Computed values

Fr2AsOF5 (#107), [110] axis strained uniaxially by -2.4% / MVS / m_e* 0.69 m0
magnesium orthotitanate (#74), -2.4% biaxial strain parallel to (010) / PET-OMAD-S (machine-learned potential) / energy difference ΔE with respect to the unstrained lattice 10.98 meV atom⁻¹ / avg. in-plane stress (+ = tension) -6.817 GPa
Ag7Cu (I4/mmm) / r²SCAN / lowest optical-branch frequency at the BZ center (negative for an imaginary mode) 78.71 cm-1
CB4Cl6O (#160), pressure: 1.5 GPa / B1WC / calculated lowest direct bandgap 5.319 eV
C10H5ClSe3 (#2) / BEEF-vdW (remark: doubtful: it includes the strain energy of another functional's geometry) / formation enthalpy 0.14 eV atom⁻¹
InRbAsH (#186) / LDA / bulk modulus K 34 GPa
Cr5Ta (#65) / GGA-PBEsol (remark: without LO-TO splitting) / ω_max(Γ) 333 cm-1
C8H16N2O8S2 (#2), [001] axis strained uniaxially by -1% / r2SCAN+D3(BJ) / V/N 8.8 Å^3/atom [experiment: unstrained C8H16N2O8S2 (P-1): volume = 9.32 Å³/atom (295 K, diffraction)]
K3SeF (#221), at the lattice parameters of K3TeF / PBEsol+D3(BJ) / calculated electronic band gap 2.22 eV
AgAcTeO6 (#149) / N12-SX (remark: doubtful: a missing or small moment may come from starting with too little spin, or none) / calculated electronic band gap 0.00 eV
cristobalite-like germanium diselenide (#122) / B3PW91 / calculated electronic band gap 2.85 eV [experiment: GeSe2 (P21/c): band gap = 2.74 eV (at an unstated temperature)]
TlBa2PCl2 (#187), [1-100] axis strained uniaxially by -1.5% / r²SCAN / mean lateral strain ε_lat 0.485 %